Calculated properties

Cd4ZnS4Se(010) surface (Imm2), 8.1 Å thick film | r2SCAN+D3(BJ) | VBM depth below vacuum 6.04 eV
Zn2PBr (I-42d) | DFT (PBEsol) | formation enthalpy -0.47 eV/atom
KAsF6 (C2/m), (001) surface, 12.6 Å film | DFT (PBEsol) | CBM depth below vacuum 4.16 eV
PdAg4Sn(010) surface (C2/m), 8.5 Å thick film | r2SCAN+SOC (remark: doubtful: it includes the strain energy of another functional's geometry) | surface energy γ 0.93 J m⁻²
Hf4MoPd(101) surface (P4/mmm), 9.4 Å thick film | r2SCAN+SOC | work function φ 3.40 eV
Hg2MgCd5Te8 (Pm) | DFT (r2SCAN) | me* 0.06 m_0
Ag2CO3 (silver carbonate) (P-6), C-site Si (site 1 of 3), 1 out of 6 | DFT (r2SCAN) (remark: doubtful) | substitutional energy -2.09 eV
Ti4N (Cmmm), neutral Ti vacancy (15-fold site), 30-atom cell | hybrid DFT (HSE06) | DOS within ~0.4 eV of EF 0.558 states/eV per atom
TiNb2B2(101) surface (P4/mbm), 11.5 Å thick film | mBEEF (remark: doubtful: it includes the strain energy of another functional's geometry) | surface energy γ 3.17 J m⁻²
TiNb2Mo3 (P4/mmm), Nb-site Ta, 1 out of 8 | optB88-vdW | DOS within ~0.4 eV of EF 1.049 states/eV per atom
Ti10Ge3Si3 (Amm2), Si-site As (site 2 of 2), 1 out of 6 | hybrid DFT (HSE06) (remark: doubtful: it includes the strain energy of another functional's geometry) | substitutional energy -0.56 eV
Pt4Cu5 (I4/mmm) | WC (remark: doubtful: it includes the strain energy of another functional's geometry) | formation enthalpy -0.10 eV/atom
velikite (Cu2HgSnS4), Hg-site Co, 1 out of 4 | r2SCAN+rVV10 | calculated occupied-unoccupied gap 0.094 eV
SrScAgSeTe2 (Cmcm), neutral interstitial O atom, supercell size: 36 atoms, reference: pure elements | hybrid DFT (HSE06) (remark: doubtful: it includes the strain energy of another functional's geometry) | energy of formation -1.63 eV
MnCo2Ge (Fm-3m) | WC | DOS within ~0.4 eV of EF 0.406 states/eV per atom | near-EF spin polarization 61.52 % | maximum local spin moment 2.920 Bohr magnetons; vs experiment: ordered moment 3.25 μB (for Mn, XMCD)
Sc2ZrGa9 (P4/mmm), neutral C interstitial, 48-atom cell, from the pure elements | DFT (PBEsol) | energy of formation 2.00 eV
Pd (Fm-3m), V substituting for Pd, 1 in 27 | OFR2 | DOS within ~0.4 eV of EF 1.509 states/eV per atom
Ta8Pd (I4/mmm) | DFT (r2SCAN) | DOS within ~0.2 eV of EF 0.702 states/eV per atom
L12 PtNi3 | PBEsol+DMFT | highest long-lived on-site d-electron moment in the paramagnetic (PM) phase 0.326 Bohr magnetons | highest instantaneous on-site magnetic moment of the d electrons 1.056 Bohr magnetons
TiNb3C2N2 (I4/mmm) | PET-OMat-S (machine-learned potential) | elastic tensor component C44 106.3 GPa | Hill-averaged Poisson ratio 0.287 | longitudinal acoustic velocity (polycrystalline average) 8.123 km/s | polycrystalline transverse sound velocity 4.436 km/s | θD from the mean sound velocity 663.6 K
K4Zr5O12 (P-3m1), K-site Cs (site 2 of 2), 1 out of 8 | hybrid DFT (HSE06) | calculated max. energy gap near EF 4.742 eV | calculated occupied-unoccupied gap 4.742 eV
full-Heusler CrCo2Ga, Cr-site Fe, 1 out of 8 | DFT (PBEsol) | substitutional energy -0.40 eV
CoAg2Cu3(11-20) surface (P-3m1), 8.0 Å thick film | DFT (PBEsol) | magnetization M 0.27 Bohr magnetons per atom
SnSe5 (C2/m), Sn-site Al, 1 out of 6 | HSE06+D3(BJ) (remark: doubtful: it includes the strain energy of another functional's geometry) | substitutional energy -0.58 eV